{"formula": "Ge8S3Se4Te", "sg": "Pm", "case": "+4.5% shear strain between [001] and [010]", "xc": "GLLB-SC", "calculated Eg [eV]": 1.29}
{"formula": "CaNd2FeO6", "sg": "R-3, #148", "xc": "MACE-MPA-0 (machine-learned potential)", "shear modulus (VRH average) [GPa]": 30.76, "Young's modulus (Voigt–Reuss–Hill average) [GPa]": 83.26, "stiffness matrix element C11 [GPa]": 194.2, "stiffness matrix element C12 [GPa]": 77.16, "stiffness matrix element C13 [GPa]": 34.48, "stiffness matrix element C33 [GPa]": 178.2}
{"formula": "W4GaAlC2", "sg": "P-6m2, #187", "case": "+0.5% uniaxial strain along [0001]", "xc": "DFT-PBEsol", "lattice parameter a [Å]": 2.997, "cell length c [Å]": 13.48, "mass density [g/cm3]": 13.56, "average distance from each atom to its closest neighbor [Å]": 2.277, "min. W–1NN distance [Å]": 2.115, "longest W–X distance (X = first-shell neighbor) [Å]": 2.115}
{"formula": "Hf3Co3GeSi2", "sg": "P-6, #174", "case": "+2.25% shear strain between [11-20] and [0001]", "xc": "DFT-PBEsol", "DOS within ~0.2 eV of EF [states/eV per atom]": 0.675, "highest spin magnetic moment among all atomic sites [μ_B]": 0.009, "strain energy [meV atom⁻¹]": 2.981, "stress in shear [GPa]": 2.987, "spin polarization near the Fermi level [%]": 0.27}
{"formula": "NbSSe", "case": "sheet, +1% biaxial strain in its plane", "xc": "PW91", "DOS within ~0.2 eV of EF [states/eV per atom]": 0.976, "strain energy [meV atom⁻¹]": 2.636, "mean in-plane 2D stress (positive = tensile) [N/m]": 1.232}
{"formula": "AlPSe4", "sg": "I222, #23", "xc": "HSE06@PBE", "calculated lowest direct bandgap [eV]": 2.216}
{"formula": "orthorhombic chromium arsenide", "case": "-2.4% biaxial strain in the (100) plane", "xc": "DFT-PBE", "longest As–X distance (X = first-shell neighbor) [Å]": 2.550}
{"formula": "HgSn4S2Te3", "sg": "I4mm, #107", "case": "at 1 GPa", "xc": "DFT-r2SCAN", "volume per atom [Å³/atom]": 28.4}
{"formula": "Ba2AgSb", "sg": "Fm-3m, #225", "xc": "SevenNet-l3i5 (machine-learned potential)", "remark": "without LO-TO splitting", "highest phonon wavenumber at q = 0 (without LO–TO splitting) [cm⁻¹]": 73}
{"formula": "chromic oxide (Cr2O3)", "sg": "R-3c, #167", "xc": "DFT-r2SCAN", "highest spin magnetic moment among all atomic sites [μ_B]": 2.795, "experiment": "ordered moment = 2.8 μB (corundum, for Cr, neutron diffraction)"}
{"formula": "lonsdaleite (carbon)", "sg": "P63/mmc, #194", "case": "-1.5% biaxial strain in the (10-10) plane", "xc": "RPBE", "volume per atom [Å³/atom]": 5.6, "experiment": "unstrained C (P63/mmc): volume = 5.66 Å³/atom (diffraction)"}
{"formula": "MnFe2Pt4Ni5", "sg": "Pmmm", "xc": "DFT-PBEsol", "mass density [g/cm3]": 13.80, "average distance from each atom to its closest neighbor [Å]": 2.551, "lattice parameter a [Å]": 3.649, "unit cell dimension b [Å]": 3.699, "cell length c [Å]": 11.06, "mean distance d_avg of the 12 nearest atoms from the Pt site [Å]": 2.617}
{"formula": "CoPt3GeSi3", "sg": "Pm, #6", "xc": "MACE-MPA-0 (machine-learned potential)", "volume per atom [Å³/atom]": 14.7}
{"formula": "MgZnO2", "sg": "Cm", "case": "+4.5% uniaxial strain along [001], other dimensions held", "xc": "PW91", "conduction-band effective mass [mₑ]": 0.25}
{"formula": "Sr2FeGaF9", "sg": "P21, #4", "xc": "PBE+U", "magnetic moment [μB/atom]": 0.31}
{"formula": "Al4HfZrC5", "sg": "R3m", "case": "-0.75% uniaxial strain along [11-20]", "xc": "DFT-PBE", "calculated Eg [eV]": 0.00}
{"formula": "Ba3CrF10", "sg": "Cmcm, #63", "xc": "PBE+U", "formation enthalpy [eV atom⁻¹]": -3.61}
{"formula": "SrAgBi", "sg": "P63/mmc, #194", "xc": "DFT-PBE", "formation enthalpy [eV atom⁻¹]": -0.62}
{"formula": "ordered CdS0.5Te0.5", "sg": "P3m1, #156", "case": "+3% biaxial strain in the (0001) plane", "xc": "PBE+D4", "strain energy [meV atom⁻¹]": 11.92, "avg. in-plane stress (+ = tension) [GPa]": 2.094}
{"formula": "tungsten disulphide (WS2)", "sg": "P63/mmc, #194", "case": "+2.4% biaxial strain in the (0001) plane", "xc": "DFT (LDA)", "volume per atom [Å³/atom]": 17.7, "experiment": "unstrained WS2 (P63/mmc): volume = 17.68 Å³/atom (diffraction)"}
{"formula": "GaAl5As6", "sg": "Pmm2, #25", "case": "+3% biaxial strain in the (001) plane, other dimensions held", "xc": "DFT-PBE", "calculated lowest direct bandgap [eV]": 0.921}
{"formula": "PbGe3", "sg": "P3m1, #156", "case": "on the lattice of SnGe3", "xc": "DFT-PBEsol", "average distance from each atom to its closest neighbor [Å]": 2.507, "mean distance d_avg of the 4 nearest atoms from the Pb site [Å]": 2.635}
{"formula": "InGa2BP4", "sg": "P3m1, #156", "xc": "DFT-PBE", "volume per atom [Å³/atom]": 20.0}
{"formula": "scandium aluminate (ScAlO3)", "sg": "R32, #155", "case": "+1.5% biaxial strain in the (11-20) plane, other dimensions held", "xc": "DFT-PBEsol", "conduction-band effective mass [mₑ]": 1.72}